How well do first-principles methods describe freieslebenite AgPbSbS3?

Density. Calculations give 6.17 g/cm³ with r2SCAN+rVV10 and 5.96 g/cm³ with DFT (r2SCAN). Measurements give 6.27 g/cm³ (freieslebenite, monoclinic, calculated from X-ray cell) and 6.3 g/cm³ (freieslebenite).

Volume. Calculations give 23.91 Å³/atom with r2SCAN+rVV10 and 24.73 Å³/atom with DFT (r2SCAN). Measurements give 23.67 Å³/atom (diffraction), 23.86 Å³/atom (diffraction) and 23.82 Å³/atom (diffraction).

Band gap. Calculations give 1.89 eV with hybrid DFT (HSE06), 1.34 eV with r2SCAN+rVV10, 1.46 eV with DFT (r2SCAN) and 1.54 eV with HSE06 with spin-orbit coupling. Experiment gives 1.5 eV (freieslebenite).